| crystal | space group | case | method | remark | result | measured |
|---|---|---|---|---|---|---|
| Co1 Ni2 Pt6 Zn3 | C2/m | using the Mg3Pt6CoNi2 cell parameters | AM05 | - | electronic density of states near the Fermi level (within about 0.4 eV) 0.893 states/eV per atom; spin polarisation of the electronic states near the Fermi level -36.99 %; maximum site-projected spin moment 1.879 μ_B | - |
| Ga2S2Te | I41md | - | DFT (LDA) | - | theoretical electronic band gap 1.8 eV | - |
| Ni1 Ta1 Ti1 | Fmmm | - | EAM (force field) | - | V/N 15 A^3/atom | - |
| Al1 As4 B1 Ga1 In1 | I-4 | - | DFT-PBEsol | doubtful | direction-averaged optical dielectric constant 13.07; zero-frequency electronic refractive index (directional average) 3.616 | - |
| F1 O1 P1 | P21 | - | DD-RSH-CAM | - | theoretical electronic band gap 7.6 eV | - |
| Cu1 Mg1 Sr1 Zn1 | R3m | - | DFT-PBEsol | - | V/N 23 A^3/atom | - |
| Sr4Au4AsP3 | Imm2 | - | DFT-r2SCAN | doubtful: it includes the strain energy of another functional's geometry | alloy formation enthalpy from the Cmc21 parent compounds SrAuP and SrAuAs 0.930 meV/atom | - |
| BaCrF6 | R-3m | at 8 GPa | SOGGA11 | - | V/N 15 A^3/atom | BaCrF6 (R-3m) at ambient pressure: volume = 13.83 Å³/atom (diffraction) |
| C1 Co2 Cr1 Ga1 | P4/mmm | - | DFT-HSE06 | - | total magnetic moment per atom 1.1 μB per atom | - |
| wurtzite magnesium selenide | P63mc | - | M06-2X | - | theoretical electronic band gap 5.8 eV | MgSe (zinc blende, F-43m): band gap = 4.05 eV (300 K) |
| Ge7 Pb1 | P-4m2 | - | DFT-PBEsol | - | electronic density of states near the Fermi level (within about 0.2 eV) 0.093 states/eV per atom; VRH shear modulus G 32.71 GPa; Young's modulus (Voigt–Reuss–Hill average) 82.60 GPa; c11 102.2 GPa; c12 32.57 GPa; c13 40.55 GPa | - |
| Heusler ScCu2In | Fm-3m | - | LDA+U | - | V/N 15 A^3/atom | volume = 16.09 Å³/atom (diffraction) |
| wurtzite indium(III) arsenide | P63mc | biaxial ε_∥ = -1.5%, (0001) plane | r²SCAN+D4 | - | V/N 28 A^3/atom | unstrained InAs (F-43m): volume = 27.79 Å³/atom (diffraction) |
| Ge1 Li2 Pb1 S2 Se1 Te1 | Cm | - | optPBE-vdW | doubtful: the cell and its end members may not have kept one structure | alloy formation enthalpy from the Cm parent compounds Li2PbGeS3Se and Li2PbGeTe3Se 17.16 meV/atom | - |
| Pd3Al | Pm-3m | on the lattice of Pd3In | DFT-r2SCAN | - | electronic density of states near the Fermi level (within about 0.2 eV) 0.798 states/eV per atom; average Fermi velocity 3.469 10⁵ m/s | - |
| NaIn3P2Te2 | P-4m2 | - | DFT-PBEsol | - | theoretical electronic band gap 0.3 eV | - |